First-principles data

Calculations on the (110) surface of PbGe5 (C2/m) (8.0 Å film) with DFT-PBE yield an average nearest-neighbor distance ⟨dNN⟩ of 2.585 Å, a vertical distance between the film's topmost and bottommost nuclei of 7.243 Å and a shortest interatomic contact of 2.503 Å.

With DFT (LDA), we obtain for the (11-20) CaCuP surface (P6_3/mmc, #194) (8.0 Å film) an ionization potential (IP) of 3.89 eV.

Calculations on CuO2Sn (P4mm, #99) with vdW-DF yield a near-Fermi-level density of states (DOS, window half-width ≈ 0.2 eV) of 0.463 states/eV per atom and a mean Fermi velocity ⟨vF⟩ of 3.161 10⁵ m/s.

With DFT-PBE, we obtain for fluorite-type FeSi2 (remark: doubtful) a total magnetic moment per atom of 0.09 μ_B/atom.

Calculations on a substitutional bismuth impurity at the arsenic site (Bi_{As}) in AsNbSi (P4/nmm, #129) (1 in 8) with PET-MAD-S 1.6 (machine-learned potential) yield a ΔE_sub of 1.61 eV.

With DFT-PBEsol, we obtain for the (001) surface of YNbO4 (P2/c) (7.9 Å film) an ionization potential (IP) of 7.21 eV.

Calculations on AlNa3P2 (Ibam, #72) with DFT-PBEsol yield a volume of 22.3 Å³ per atom. In the lab, it shows a volume of 22.63 Å³/atom (diffraction).

Calculations on AlGaN4ScY (P2/m, #10) with PET-OMAD-S (machine-learned potential) yield a Hill shear modulus of 122.9 GPa, a Young's modulus (Voigt–Reuss–Hill average) of 299.1 GPa and a highest Gamma-point phonon wavenumber of the calculated cell of 677.7 cm⁻¹.

With PET-OMAD-S (machine-learned potential), we obtain for the (11-20) ordered Mg0.25Zn0.75O surface (P3m1, #156) (6.5 Å film) a specific surface energy of 1.14 J/m^2.

With optB88-vdW, we obtain for SiC (P3m1) a calculated direct gap Eg,dir of 2.537 eV. When SiC (cubic, F-43m) is measured, the smallest direct gap is 6.0 eV (300 K).

With DFT-PBE, we obtain for a substitutional indium impurity at the cadmium site (In_{Cd}) in defect chalcopyrite Al2CdS4 (1 in 5) a M_tot per cell of 0.926 μB and a highest spin magnetic moment among all atomic sites of 0.317 μB.

Calculations on B3LiMg4N6 (Im-3m, #229) with DFT-PBEsol yield a highest Gamma-point phonon wavenumber of the calculated cell of 1858 cm⁻¹, a polycrystalline Poisson's ratio ν (Hill average) of 0.286, an aggregate compressional wave velocity VP of 8.416 km s⁻¹, a polycrystalline shear wave velocity of 4.605 km s⁻¹ and an elastic-constant Debye temperature TD of 701.6 K.

Calculations on a sheet of TaSnSe2S2 (Pm) (2 layers) with PBE+D3(BJ) yield a cleavage energy Ecl of 0.42 J/m^2.

With DFT-PBE, we obtain for fcc Co a near-Fermi-level density of states (DOS, window half-width ≈ 0.2 eV) of 1.126 states/eV per atom, a mean Fermi velocity ⟨vF⟩ of 3.823 10⁵ m/s, a near-EF spin polarization of -73.39 % and a highest spin magnetic moment among all atomic sites of 1.681 μB. Measurements on Co (cubic close-packed (fcc), nanocrystalline, Fm-3m) find an ordered moment of 1.8 μB (film, 21.6 nm, for Co, 300 K, SQUID magnetometry).

With LAK, we obtain for HfTa2Te8Zr (P2/m, #10) (remark: doubtful: it includes the strain energy of another functional's geometry) an E_form of -0.48 eV per atom.

With DFT-PBE, we obtain for a film, in (110) orientation, of MnO (about 9 Å thick) (remark: not the ground state) a total magnetic moment per atom of 2.38 μ_B/atom.

With PBEsol+SOC, we obtain for the (0001) GaP surface (R-3m, #166) (19.3 Å film) a workfunction of 4.62 eV. Experimentally, GaP (F-43m) has a work function of 4.8 eV.

Calculations on GaIn3P3Sb (R3m, #160) with PET-OMat-S (machine-learned potential) yield a bulk elastic modulus of 54 GPa.

With DFT-r2SCAN, we obtain for the neutral silver vacancy (V_{Ag}) in anti-CdI2-type Ag2F (27-atom cell, F-rich) a defect formation energy of -0.57 eV.

With PBE+D3(BJ), we obtain for the (11-20) surface of MgZn2Te3 (P3m1) (8.7 Å film) an electron affinity (EA) of 3.33 eV.

With MACE-MPA-0 (machine-learned potential), we obtain for CdO7Si2Sn (C2, #5) an E_form of -2.34 eV per atom.

With DFT-PBEsol, we obtain for Se substituting for Sb (next to 2 Ga and 2 In) in InGaSb2 (P1) (1 in 18) a lattice parameter a of 6.318 Å, a lattice constant b of 7.712 Å, a c-axis length of 8.930 Å, a doped-site bond distance d_avg, averaged over the 4 nearest neighbours of 2.696 Å and a volume change per atom of -0.213 %.

Calculations on the (1 0 0) ordered Sn0.5Si0.5O2 surface (Pmn2_1, #31) (5.9 Å film) with SevenNet-l3i5 (machine-learned potential) yield a specific surface energy of 0.57 J/m^2.

With DFT-r2SCAN, we obtain for the (0 1 0) CdMg2O4Zn surface (Cm, #8) (5.1 Å film) (remark: doubtful: it includes the strain energy of another functional's geometry) a specific surface energy of 1.20 J/m^2.

Calculations on Ag substituting for Hg in HgMnO3 (Pm-3m) (12.5% Ag) with DFT-PBEsol (remark: doubtful) yield a near-Fermi-level density of states (DOS, window half-width ≈ 0.4 eV) of 0.429 states/eV per atom and a near-EF spin polarization of 68.30 %.

With DFT-PBE, we obtain for a substitutional phosphorus impurity at the arsenic site (P_{As}) in AgAs2CuMg2 (P-4m2, #115) (1 in 8) a lattice parameter a of 4.044 Å, a c-axis length of 6.620 Å, a doped-site bond distance d_avg, averaged over the 9 nearest neighbours of 2.724 Å and a volume change per atom of -1.004 %.

Calculations on demicheleite-(Br) (BiBrS) with PBE+D3(BJ) yield a volume of 26.8 Å³ per atom. In the lab, it shows a volume of 26.00 Å³/atom (diffraction).

Calculations on a freestanding sheet of BiSbTe3 (R3m, #160) (3 layers) with PBE+D3(BJ) yield a direction-averaged hole mass mh (harmonic mean) of 0.334 m_e.

Calculations on ordered Cd0.5Zn0.5Te (P3m1, #156) with DFT-r2SCAN yield a lattice parameter a of 4.459 Å, a c-axis length of 7.393 Å, a mass per unit volume of 5.647 g cm⁻³, an average nearest-neighbor distance ⟨dNN⟩ of 2.701 Å and a shortest interatomic contact of 2.652 Å.

Calculations on the (100) surface of CoNiCu (Imm2) (3.7 Å film) with DFT-PBEsol yield an average nearest-neighbor distance ⟨dNN⟩ of 2.334 Å, a vertical distance between the film's topmost and bottommost nuclei of 2.471 Å and a shortest interatomic contact of 2.145 Å.

Calculations on the neutral selenium vacancy (V_{Se}) (next to 3 Sb) in a sheet of InSbSe3 (35-atom cell, from the pure elements) with DFT-PBEsol yield a defect formation energy of 1.44 eV.

With LAK, we obtain for O8Sn3V (Immm, #71) (remark: doubtful: it includes the strain energy of another functional's geometry) an E_form of -2.19 eV per atom.